Simulation summary

HSE06@PBE gives calcite-type indium borate (+2% uniaxial deformation along [1-100]) a calculated energy band gap of 4.52 eV. In experiments on unstrained InBO3 (calcite type, R-3c), the band gap is 5.3 eV (powder).

r²SCAN+D3(BJ) gives Ga2S3 (gallium(III) sulfide) (R-3m) (P = 3 GPa) a calculated energy band gap of 0.21 eV. As measured, Ga2S3 (monoclinic, Cc) at ambient pressure has a band gap of 3.05 eV (single crystal, 300 K, thermoreflectance).

GGA-PBEsol gives beta-lithium orthotantalate (C2/c) (uniaxially strained by -3% along [100], zero transverse strain) an electron band mass of 1.53 m₀.

rev-vdW-DF2 gives ZrTeSe2 (Pm) a calculated energy band gap of 0.00 eV.

r²SCAN+D3(BJ) predicts that Ni3Nb2S8 (P-3m1) (remark: not the ground state) has a max. atomic spin moment ms of 1.340 μ_B.

EAM (force field) gives CoCu (C2) a B0 of 142 GPa.

GGA-PBEsol predicts that AuGeSb (F-43m) (+3% uniaxial deformation along [110]) has an atomic volume of 23.1 Å³ per atom.

r²SCAN predicts that MgTiF6 (magnesium hexafluorotitanate) (P-31c) (-3% uniaxial deformation along [0001]) has an atomic volume of 11.9 Å³ per atom.

GGA-PBEsol predicts that CsAgBr2Cl (I4/mmm) has an atomic volume of 29.7 Å³ per atom.

HSE06 predicts that BaCu2TiS4 (I222) (P = 3 GPa) has a calculated minimum direct band gap of 1.445 eV.

optB88-vdW gives RuNiCu (Imm2) (uniaxially strained by +2.4% along [010], zero transverse strain) an electronic density of states near the Fermi level (within about 0.2 eV) of 1.649 states/eV per atom, a ⟨vF⟩ of 1.943 10⁵ m/s, an energy relative to the unstrained structure of 5.866 meV atom⁻¹ and a σ_uniaxial (tensile > 0) of 5.442 GPa.

r²SCAN+D3(BJ) predicts that COTe (R3m) has an atomic volume of 27.5 Å³ per atom.

PBEsol+D3(BJ)-ATM gives CBrN (Pmmn) a calculated minimum direct band gap of 4.897 eV.

HSE06 predicts that PbTa2O2F8 (P-1) (in the PbV2O2F8 lattice) has a calculated energy band gap of 5.91 eV.

PET-OMat-S (machine-learned potential) gives MoNi7 (P-6m2) an elastic tensor component C44 of 65.46 GPa, a Hill-averaged Poisson ratio of 0.329, a longitudinal wave velocity of the polycrystalline aggregate of 5.907 km/s, a transverse acoustic velocity vT in polycrystalline form of 2.983 km/s and an elastic Debye temperature θD of 443.7 K.

GGA-PBEsol gives K6O2ClBr (Cmmm) a directionally averaged hole effective mass (harmonic mean) of 1.312 m₀.

GGA-PBEsol gives TiIr5 (F-43m) (on the lattice of TiCo5) a B0 of 997 GPa.

AM05+U gives YC2 (yttrium dicarbide) (C2/c) an electronic density of states near the Fermi level (within about 0.2 eV) of 0.251 states/eV per atom.

GGA-PBEsol predicts that Sn3SeTe2 (P-3m1) has an atomic volume of 29.4 Å³ per atom.

TM gives cubic BaFeO3 an electronic density of states near the Fermi level (within about 0.2 eV) of 0.231 states/eV per atom, a degree of spin polarisation around EF of -18.02 % and a max. atomic spin moment ms of 2.936 μ_B.

MACE-MPA-0 (machine-learned potential) gives Sc6ZrSnO2 (Cm) a modulus of rigidity (Hill average) of 43.13 GPa, a modulus of elasticity (Hill average) of 110.7 GPa, a Hill-averaged Poisson ratio of 0.283, a longitudinal wave velocity of the polycrystalline aggregate of 5.593 km/s, a transverse acoustic velocity vT in polycrystalline form of 3.078 km/s and an elastic Debye temperature θD of 385.0 K.

LMBJ predicts that LaMnSbO6 (P312) (P = 9 GPa) (remark: doubtful) has a directionally averaged hole effective mass (harmonic mean) of 3.362 m₀.

MACE-MPA-0 (machine-learned potential) predicts that ZrTi2Pt (Ama2) has a B0 of 161 GPa.

GGA-PBEsol gives As4GeS8 (F-43m) (P = 1.5 GPa) an atomic volume of 21.3 Å³ per atom.

PBEsol+DMFT gives LiRuPb2O6 (I4/m) a maximum long-time d-shell magnetic moment in the paramagnetic phase of 0.431 μ_B, a largest instantaneous d-electron local moment of 1.727 μ_B and a m*/m_band of 1.254.

r²SCAN gives KBe4As2P (C2/m) an atomic volume of 16.7 Å³ per atom.

GGA-PBEsol predicts that Sr2ScTaO6 (P4/mmm) has a formation energy per atom of -3.24 eV per atom.

r²SCAN+D3(BJ) predicts that BiF4 (P1) has an atomic volume of 14.3 Å³ per atom.

LDA gives cesium sodium scandium chloride double perovskite (Fm-3m) (biaxially strained by +2% in the (001) plane) a calculated minimum direct band gap of 3.862 eV.

GGA-PBEsol predicts that MgS (magnesium sulfide) (P3m1) has an electron band mass of 0.26 m₀.

mBEEF predicts that HfTi5Sn4 (P4/m) has a calculated energy band gap of 0.00 eV.

LDA predicts that C24H16N2 (P21/c) has a directionally averaged hole effective mass (harmonic mean) of 3.319 m₀.